Simulation summary

compound  symmetry  system  functional  remark  formation energy from the elements [eV atom⁻¹]  experimental value
Ni₁₂AlGaSi₂  I4/mmm  -  PET-OMat-S (machine-learned potential)  -  -0.4  -
NbTi3O8  C2/m  -  LAK  doubtful: it includes the strain energy of another functional's geometry  -3.3  -
zircon-type HfSiO₄  -  -  DFT-LDA  -  -3.6  formation enthalpy -2050 kJ/mol (powder, 298 K, drop solution calorimetry)
3R-MoS2  R3m  -  DFT-LDA  doubtful: it includes the strain energy of another functional's geometry  -1.1  MoS2 (molybdenite, C7, P63/mmc): formation enthalpy -276.1 kJ/mol, or -0.9539 eV/atom (298.15 K)
FeNiB2  Pmc21  -  PET-OMat-S (machine-learned potential)  -  -0.3  -
orthorhombic Cu₂GeSe₃  Imm2  -  r2SCAN meta-GGA  doubtful: it includes the strain energy of another functional's geometry  -0.3  formation enthalpy -173.9 kJ/mol (298 K, EMF)
LiZnPTe₂Se₂  C2  -  DFT (PBEsol)  -  -0.3  -
pyrite-type PdSb₂  -  -  DFT (PBEsol)  -  -0.4  -
Sb₂Ge₃O₉  P6₃/m  -  r²SCAN+D3(BJ)  -  -1.7  -
Ni₃Te₂  P2₁/m  -  DFT (PBEsol)  doubtful  -0.2  -
TiSiC₂  P3m1  -  DFT (PBE)  -  -0.2  -
In₂Al₃As₅  Imm2  -  PBE+D3  doubtful: it includes the strain energy of another functional's geometry  -0.4  -
HfTiO₄  C2/m  -  MACE-MPA-0 (machine-learned potential)  -  -3.5  HfTiO4 (orthorhombic alpha-PbO2 type, disordered, Pbcn): formation enthalpy -2034 kJ/mol, or -3.513 eV/atom (powder, 298 K, oxide-melt solution calorimetry with tabulated oxide enthalpies)
Ta2Cr3NbC6  Pmmm  -  DFT-LDA  doubtful: it includes the strain energy of another functional's geometry  -0.2  -
Au₄PbSiP₄  Amm2  -  DFT (PBE)  -  0.0  -
BiSbTeSe₂  -  atomically thin sheet  revPBE+D3(BJ)  doubtful: it includes the strain energy of another functional's geometry  -0.1  -
MgSn₃O₄  Amm2  -  rVV10  -  -1.7  -
BaZrTe₆  Amm2  -  vdW-DF-cx  doubtful: it includes the strain energy of another functional's geometry  -0.7  -
chalcopyrite AgInSe2  I-42d  -  PET-OMat-S (machine-learned potential)  -  -0.4  formation enthalpy -241.8 kJ/mol
AlCu  C2/m  -  PET-OMat-S (machine-learned potential)  doubtful: it relaxed to a cell whose proportions differ from the given one's by over 8%  -0.2  AlCu (η2, C2/m): formation enthalpy -39.9 kJ/mol
InS  P63/mmc  -  PET-OMAD-S (machine-learned potential)  doubtful: it includes the strain energy of another functional's geometry  -0.5  InS (Pnnm): formation enthalpy -32 kcal/mol (298 K)
MgCd2ZnTe4  I-4  -  DFT-LDA  doubtful: it includes the strain energy of another functional's geometry  -0.4  -
SnPt₂S₂Te₂Se₂  -  atomically thin sheet  MACE-MPA-0+D3(BJ) (machine-learned potential)  -  -0.3  -
LuS  P63/mmc  -  vdW-DF2  doubtful: it includes the strain energy of another functional's geometry  -1.8  LuS (Fm-3m): formation enthalpy -416.6 kJ/mol, or -2.159 eV/atom (powder, 298 K, Knudsen effusion mass spectrometry with Gibbs-Duhem integration)